Computed values

Crystal, Space group, System, Method, Volume per atom [Å³ per atom], experimental value
cubic AgPZn, #216, -, r2SCAN, 17.7, -
orthorhombic GeO4Sn, #65, -, MACE-MPA-0 (machine-learned potential), 11.1, -
AsGa, -, -1.2% equibiaxial strain in (001), PBE, 23.7, unstrained AsGa (F-43m): volume = 22.59 Å³/atom (diffraction)
MgZn3Se4, P-43m, -, PBEsol, 23.3, -